DFT results

Task: estimate the PET-OMAD-S (machine-learned potential) result for Pb2Zn2SeTe3 [P-4m2].
Answer: volume 33.7 Å³ per atom

Task: estimate the HSE06 result for monoclinic MgNi2O3 [C2/c, #15] (remark: not the ground state).
Answer: volume 9.2 Å³ per atom

Task: estimate the PBEsol result for Mg5Ag3 [Cmmm].
Answer: volume 18.5 Å³ per atom

Q: What does PET-MAD-S 1.6 (machine-learned potential) give for tetragonal AuAl8 [I4/mmm, #139]?
A: The volume is 15.8 Å³ per atom.

Task: estimate the r2SCAN+D4 result for monoclinic C5H4O3 [P21/c, #14] (P = 8 GPa).
Answer: volume 7.5 Å³ per atom
Measurements on C5H4O3 (P21/c) at ambient pressure find a volume of 9.97 Å³/atom (120 K, diffraction).

Q: What does PBEsol give for Ni2AgSn6 [C2/m]?
A: The volume is 20.9 Å³ per atom.

Q: What does r2SCAN give for trigonal CoAgCuAl5 [P3m1, #156]?
A: The volume is 14.8 Å³ per atom.

Q: What does r2SCAN+D3(BJ) give for tetragonal TeSe2 [P41212, #92]?
A: The volume is 30.4 Å³ per atom.

Task: estimate the r2SCAN+rVV10 result for monoclinic C5FeS5 [C2/c, #15] (P = 6 GPa).
Answer: volume 16.8 Å³ per atom

Task: estimate the r2SCAN result for Sc2GeTe [P3m1] (P3m1 order with 25% unlike pairs).
Answer: volume 23.8 Å³ per atom

Q: What does PBEsol give for tetragonal Pd6PTe2 [I4mm, #107]?
A: The volume is 17.7 Å³ per atom.

Q: What does PET-OMat-S (machine-learned potential) give for monoclinic Rh6Cu3AlIn2 [C2/m, #12]?
A: The volume is 14.5 Å³ per atom.

Task: estimate the PET-OMat-S (machine-learned potential) result for orthorhombic MnFe3B4 [Pmm2, #25].
Answer: volume 8.1 Å³ per atom

Q: What does r2SCAN give for monoclinic V2W2Mo3 [C2/m, #12] (-1.5% equibiaxial strain in (001))?
A: The volume is 14.8 Å³ per atom.

Task: estimate the r2SCAN result for MnCo5Sb [P4/mmm] (remark: doubtful: it relaxed to a cell whose proportions differ from the given one's by over 8%).
Answer: volume 13.6 Å³ per atom

Q: What does N12 give for rhombohedral La2GaTe [R-3m, #166]?
A: The volume is 31.4 Å³ per atom.

Task: estimate the SevenNet-l3i5+D3(BJ) (machine-learned potential) result for C12Cl8N4O2 [C2/m].
Answer: volume 15.8 Å³ per atom

Q: What does rVV10 give for triclinic Na2H16SO12 [P-1, #2] (+0.75% equibiaxial strain in (001))?
A: The volume is 8.7 Å³ per atom.
In experiments on unstrained Na2H16SO12 (P-1), the volume is 8.45 Å³/atom (293 K, diffraction).

Task: estimate the r2SCAN result for CaTiF5 [Immm] (remark: not the ground state).
Answer: volume 15.4 Å³ per atom
Measurements on CaTiF5 (C2/c) find a volume of 14.94 Å³/atom (293 K, diffraction).

Task: estimate the r2SCAN result for rhombohedral Sn2Ge2Si3 [R3m, #160] (-1.6% equibiaxial strain in (0001)).
Answer: volume 24.2 Å³ per atom

Q: What does r2SCAN give for orthorhombic CoGe2 [Cmce, #64] (+1.5% equibiaxial strain in (100))?
A: The volume is 14.4 Å³ per atom.

Task: estimate the MACE-MPA-0 (machine-learned potential) result for inverse spinel Mg2TiO4 [Imma] (-3% biaxial strain in the (010) plane).
Answer: volume 10.6 Å³ per atom

Task: estimate the r2SCAN result for orthorhombic Ti2Ru7 [Fmmm, #69].
Answer: volume 14.6 Å³ per atom

Q: What does HSE06 give for Fe3In2Si4 [Cmcm]?
A: The volume is 13.6 Å³ per atom.